Q: What does rev-vdW-DF2 give for Ti4InPb (space group Amm2) (1 + 1 superlattice)?
A: The mean density of states in a window of roughly ±0.4 eV centred on E$_F$ is 1.138 states/eV per atom.

Task: estimate the LAK result for In$_4$Sr$_3$BaP$_4$ (space group I4mm, No. 107).
Answer: mean density of states in a window of roughly ±0.4 eV centred on E$_F$ 0.228 states/eV per atom

Task: estimate the PBEsol result for Ir$_2$NbTiSiGe (space group P3m1, No. 156) ((1,1) superlattice) (remark: doubtful: the cells may differ in a second way, such as a distortion that only some of them made, so their differences needn't come from the stated change).
Answer: mean density of states in a window of roughly ±0.4 eV centred on E$_F$ 0.476 states/eV per atom

Task: estimate the TASK result for HfInN2 (space group P4/mmm) (3 + 3 superlattice).
Answer: mean density of states in a window of roughly ±0.4 eV centred on E$_F$ 0.163 states/eV per atom

Task: estimate the HSE06 result for NiCoPt$_6$Fe$_4$ (space group P4/mmm, No. 123) ((2,2) superlattice).
Answer: mean density of states in a window of roughly ±0.4 eV centred on E$_F$ 0.424 states/eV per atom, spin polarisation near the Fermi level -49.15 % and maximum local spin moment 3.496 Bohr magnetons

Task: estimate the r2SCAN result for Ag$_4$Au$_2$PtNi (space group Pm, No. 6) ((1,1) superlattice).
Answer: mean density of states in a window of roughly ±0.4 eV centred on E$_F$ 0.525 states/eV per atom

Task: estimate the r2SCAN result for AlTiRu$_4$Nb$_2$ (space group P4/mmm, No. 123) ((2,2) superlattice) (remark: doubtful: the average over energy may be far from the value at the Fermi level itself, and can even change the other way).
Answer: mean density of states in a window of roughly ±0.4 eV centred on E$_F$ 0.596 states/eV per atom

Task: estimate the r2SCAN result for AgAuIn4 (space group P4/mbm) (2 + 2 superlattice) (remark: doubtful).
Answer: mean density of states in a window of roughly ±0.4 eV centred on E$_F$ 0.326 states/eV per atom

Q: What does r2SCAN give for Ta2Zn3Pt3 (space group Pmm2) (1 + 1 superlattice)?
A: The mean density of states in a window of roughly ±0.4 eV centred on E$_F$ is 0.504 states/eV per atom.

Task: estimate the r2SCAN result for Co$_2$Al (space group Fd$\bar{3}$m, No. 227).
Answer: mean density of states in a window of roughly ±0.4 eV centred on E$_F$ 0.875 states/eV per atom, spin polarisation near the Fermi level -48.54 % and maximum local spin moment 1.759 Bohr magnetons

Task: estimate the r²SCAN+SOC result for β-TiCu$_3$.
Answer: mean density of states in a window of roughly ±0.4 eV centred on E$_F$ 0.558 states/eV per atom

Q: What does LDA give for InTlSb$_4$ (space group P6/mmm, No. 191) ((2,2) superlattice)?
A: The mean density of states in a window of roughly ±0.4 eV centred on E$_F$ is 0.493 states/eV per atom.

Task: estimate the PBEsol result for Hf$_6$GeBi$_2$ (space group P$\bar{6}$, No. 174).
Answer: mean density of states in a window of roughly ±0.4 eV centred on E$_F$ 0.673 states/eV per atom

Task: estimate the v2-sregTM result for CV$_2$ (space group P$\bar{3}$m1, No. 164) (remark: doubtful: the average over energy may be far from the value at the Fermi level itself, and can even change the other way).
Answer: mean density of states in a window of roughly ±0.4 eV centred on E$_F$ 0.576 states/eV per atom

Q: What does r2SCAN give for TiTa (space group P$\bar{3}$m1, No. 164) ((2,2) superlattice)?
A: The mean density of states in a window of roughly ±0.4 eV centred on E$_F$ is 1.288 states/eV per atom.

Q: What does r2SCAN give for NbCrB3 (space group Amm2) (1 + 1 superlattice)?
A: The mean density of states in a window of roughly ±0.4 eV centred on E$_F$ is 0.388 states/eV per atom, the spin polarisation near the Fermi level is 33.09 % and the maximum local spin moment is 2.183 Bohr magnetons.

Q: What does LDA give for Au$_3$Mo (space group I4/mmm, No. 139)?
A: The mean density of states in a window of roughly ±0.4 eV centred on E$_F$ is 0.939 states/eV per atom, the spin polarisation near the Fermi level is 11.13 % and the maximum local spin moment is 0.520 Bohr magnetons.

Task: estimate the r2SCAN result for SnY (space group Cmcm, No. 63).
Answer: mean density of states in a window of roughly ±0.4 eV centred on E$_F$ 0.507 states/eV per atom

Task: estimate the HSE06 result for CoIrMo$_2$ (space group I4/mmm, No. 139).
Answer: mean density of states in a window of roughly ±0.4 eV centred on E$_F$ 0.413 states/eV per atom

Task: estimate the LDA result for Al$_2$Np (space group P6/mmm, No. 191).
Answer: mean density of states in a window of roughly ±0.4 eV centred on E$_F$ 1.765 states/eV per atom, spin polarisation near the Fermi level 30.36 % and maximum local spin moment 3.168 Bohr magnetons
In the lab, Al2Np (Fd-3m) shows an ordered moment of 1.51 μB (polycrystal, for Np, Mössbauer hyperfine field).

Q: What does PBEsol give for MoNbAs$_2$ (space group Imm2, No. 44) ((1,1) superlattice)?
A: The mean density of states in a window of roughly ±0.4 eV centred on E$_F$ is 0.443 states/eV per atom, the G$_{VRH}$ is 102.4 GPa, the Young's modulus E in the Hill approximation is 260.5 GPa, the highest phonon frequency at q = 0 for the cell used in the calculation is 301.2 cm-1, the Poisson's ratio (Hill) is 0.272 and the v$_L$ (polycrystal) is 6.184 km/s.

Task: estimate the HISS+SOC result for Ru$_3$WTa$_4$ (space group P4/mmm, No. 123).
Answer: mean density of states in a window of roughly ±0.4 eV centred on E$_F$ 0.578 states/eV per atom

Task: estimate the MVS result for Zn$_4$CuBa$_2$Ge$_3$ (space group P$\bar{4}$m2, No. 115).
Answer: mean density of states in a window of roughly ±0.4 eV centred on E$_F$ 0.301 states/eV per atom

Q: What does PBEsol give for Pd4TeS (space group P-6m2) (1 + 1 superlattice)?
A: The mean density of states in a window of roughly ±0.4 eV centred on E$_F$ is 0.558 states/eV per atom, the G$_{VRH}$ is 22.05 GPa, the Young's modulus E in the Hill approximation is 62.85 GPa, the highest phonon frequency at q = 0 for the cell used in the calculation is 205.3 cm-1, the Poisson's ratio (Hill) is 0.425 and the v$_L$ (polycrystal) is 4.246 km/s.

Q: What does r2SCAN give for Cu$_3$CoMg$_4$ (space group P4/mmm, No. 123)?
A: The mean density of states in a window of roughly ±0.4 eV centred on E$_F$ is 0.348 states/eV per atom, the spin polarisation near the Fermi level is -10.97 %, the maximum local spin moment is 1.574 Bohr magnetons and the local orbital moment on the most magnetic species is 0.077 Bohr magnetons.

Task: estimate the PBEsol result for FeMnNi$_2$ (space group Pmmm, No. 47) ((3,3) superlattice) (remark: doubtful).
Answer: mean density of states in a window of roughly ±0.4 eV centred on E$_F$ 0.920 states/eV per atom, spin polarisation near the Fermi level -5.27 %, G$_{VRH}$ 101.3 GPa, Young's modulus E in the Hill approximation 255.4 GPa, maximum local spin moment 2.750 Bohr magnetons and Poisson's ratio (Hill) 0.260

Q: What does r2SCAN give for NaLiTiCrSe4 (space group P2) (2 + 2 superlattice) (remark: doubtful)?
A: The mean density of states in a window of roughly ±0.4 eV centred on E$_F$ is 0.281 states/eV per atom.

Task: estimate the vdW-DF result for Ru$_2$ZrSiGe (space group P4/mmm, No. 123) ((1,1) superlattice) (remark: doubtful: the k-mesh, or the interpolation on it, may be too coarse).
Answer: mean density of states in a window of roughly ±0.4 eV centred on E$_F$ 0.474 states/eV per atom

Task: estimate the r2SCAN result for Mg$_2$SiAl$_2$ (space group P2/m, No. 10).
Answer: mean density of states in a window of roughly ±0.4 eV centred on E$_F$ 0.354 states/eV per atom

Q: What does PBEsol give for Sn$_2$Co$_4$CuMn (space group P4/mmm, No. 123) ((1,1) superlattice)?
A: The mean density of states in a window of roughly ±0.4 eV centred on E$_F$ is 1.016 states/eV per atom, the spin polarisation near the Fermi level is 5.09 %, the G$_{VRH}$ is 71.47 GPa, the Young's modulus E in the Hill approximation is 189.9 GPa, the elastic stiffness c11 is 268.9 GPa and the elastic stiffness c12 is 102.8 GPa.

Task: estimate the vdW-DF-cx result for NbHfCSe (space group P$\bar{6}$m2, No. 187).
Answer: mean density of states in a window of roughly ±0.4 eV centred on E$_F$ 0.357 states/eV per atom

Q: What does PBEsol give for Co$_2$WRu (space group P2/m, No. 10) ((4,4) superlattice)?
A: The mean density of states in a window of roughly ±0.4 eV centred on E$_F$ is 1.034 states/eV per atom, the spin polarisation near the Fermi level is 3.07 % and the maximum local spin moment is 0.574 Bohr magnetons.